Q: What does r2SCAN+D3(BJ) give for stibnite Sb2S3 [Pnma] (+2% [001] uniaxial strain)?
A: The energy relative to the unstrained cell is 1.038 meV/atom and the uniaxial stress, positive in tension is 0.645 GPa.

Q: What does r²SCAN give for rhombohedral LaGaO3 [R-3c] (+2.4% uniaxial strain along [1-100])?
A: The lattice constant c is 13.29 Å, the density is 7.157 g/cm³, the mean distance to the nearest neighbour is 2.066 Å, the shortest distance from La to its first shell of neighbours is 2.432 Å, the longest distance from La to its first shell of neighbours is 2.439 Å and the mean transverse strain is -0.680 %.
In experiments on unstrained LaGaO3 (high-temperature, LaAlO3 type, R-3c), a = 5.579, c = 13.54 Å (high-temperature phase, hexagonal axes). In experiments on unstrained LaGaO3 (perovskite, Pnma), the density is 7.208 g/cm³ (from unit-cell volume).

Q: What does WC give for NbZr2SiC4 [P3m1]?
A: The density of states within about 0.2 eV of the Fermi level is 0.398 states/eV per atom.

Task: estimate the OFR2 result for Hf2ZrTaTi8 [C2/m] (remark: doubtful: it includes the strain energy of another functional's geometry).
Answer: formation energy 0.04 eV/atom

Q: What does r2SCAN+D3(BJ) give for K2UO4 [I4/mmm] (remark: without LO-TO splitting)?
A: The highest zone-center phonon is 694 cm-1.

Task: estimate the r²SCAN result for InAl2BN4 [P-42m] (ε = +3.6% along [001], all other strain components zero).
Answer: mean distance to the nearest neighbour 1.801 Å, shortest distance from N to its first shell of neighbours 1.687 Å and longest distance from N to its first shell of neighbours 1.687 Å

Q: What does SevenNet-l3i5 (machine-learned potential) give for Ti4NbV3Si4 [I-42m]?
A: The shear modulus (Hill average) is 43.41 GPa, the Young's modulus (Hill average) is 119.8 GPa, the elastic constant C11 is 294.6 GPa, the elastic constant C12 is 80.12 GPa, the elastic constant C13 is 106.6 GPa and the elastic constant C33 is 321.4 GPa.

Task: estimate the r2SCAN+rVV10 result for ZrPt2S2Te4 [P3m1] (at 1 GPa).
Answer: volume 23.5 Å³/atom

Task: estimate the r²SCAN result for K2CdGeSe4 [I-4].
Answer: hole mass (harmonic mean over directions) 0.737 m_e

Task: estimate the vdW-DF2 result for Zr3PtS3Se5 [P3m1].
Answer: formation energy -1.23 eV/atom

Q: What does LDA give for MnGaSn [I4mm] (+1% biaxial strain in the (001) plane)?
A: The density of states within about 0.4 eV of the Fermi level is 0.780 states/eV per atom and the largest spin moment on one atom is 2.998 μB.

Task: estimate the r²SCAN result for HfW [P4/nmm].
Answer: lowest optical phonon at the zone centre (negative if imaginary) 93.94 cm⁻¹, resistivity from phonons at 300 K (in the basal plane) 43.31 μΩ cm, resistivity from phonons at 300 K (along c) 93.96 μΩ cm, electron-phonon coupling constant λ 1.490 and electrons' mean free path at 300 K 1.962 nm

Task: estimate the r²SCAN result for BeCu2Cl4 [I-42m] (at 16 GPa).
Answer: lattice constant a 4.654 Å, lattice constant c 9.968 Å, density 4.275 g/cm³ and mean distance to the nearest neighbour 2.031 Å

Q: What does GGA-PBEsol give for Rh2CuAl [P4/mmm] (remark: without LO-TO splitting)?
A: The highest zone-center phonon is 317 cm-1.

Task: estimate the HSE06 result for Au2In2SnSb [R3m].
Answer: calculated band gap 0.00 eV

Task: estimate the PET-MAD-S 1.6 (machine-learned potential) result for MgZn3Se3Te [P3m1].
Answer: bulk modulus 53 GPa

Task: estimate the BLYP result for YNi4Ge [Cmmm].
Answer: calculated band gap 0.00 eV

Task: estimate the GGA-PBEsol result for Ca3CdO4 [Pm-3m].
Answer: electron effective mass 0.24 m_e

Q: What does GGA-PBEsol give for TiIrHgAl [F-43m] (remark: without LO-TO splitting)?
A: The highest zone-center phonon is 249 cm-1.

Task: estimate the LDA result for TaAl [P4/nmm] (cell parameters taken from WAl).
Answer: density of states within about 0.2 eV of the Fermi level 0.747 states/eV per atom and mean Fermi velocity 4.492 10⁵ m/s

Q: What does HSE03 give for NaICl2 [R-3m] (remark: without LO-TO splitting)?
A: The highest zone-center phonon is 262 cm-1.

Q: What does HSE06 give for ScGaN2 [P2/m] (+1.2% biaxial strain in the (100) plane)?
A: The longest distance from Ga to its first shell of neighbours is 2.225 Å and the strain normal to the (100) plane is -0.777 %.

Q: What does BEEF-vdW give for Sc2ZrN3 [Immm]?
A: The formation energy is -1.87 eV/atom.

Q: What does r²SCAN give for AgCNS [C2/c] (remark: doubtful: it relaxed to a cell whose proportions differ from the given one's by over 8%)?
A: The volume is 17.9 Å³/atom.
Measurements on AgCNS (C2/c) find a volume of 18.00 Å³/atom (293 K, diffraction).

Q: What does HSE06 give for Rb3Tl2InO6 [C2/m]?
A: The calculated smallest direct gap is 2.506 eV.

Q: What does r2SCAN+SOC give for ScTaP2 [P4/mmm]?
A: The volume is 17.0 Å³/atom.

Q: What does GGA-PBEsol give for Mg3MoP4 [Pmn21] (+1% [100] uniaxial strain)?
A: The volume is 23.4 Å³/atom.

Task: estimate the WC result for LiCdPO4 [I-4].
Answer: volume 13.5 Å³/atom
As measured, LiCdPO4 (Pna21) has a volume of 11.54 Å³/atom (diffraction).

Q: What does optB88-vdW give for CsRbN3I [P4212]?
A: The formation energy is -0.81 eV/atom.

Q: What does vdW-DF-cx give for TaAu [Pmmn]?
A: The volume is 17.3 Å³/atom.

Q: What does GGA-PBEsol give for Ta3V3CN2 [P3m1]?
A: The resistivity at 300 K is 22.6 μΩ cm.

Task: estimate the mBEEF result for Mg2SnSiN4 [I-4].
Answer: calculated band gap 2.63 eV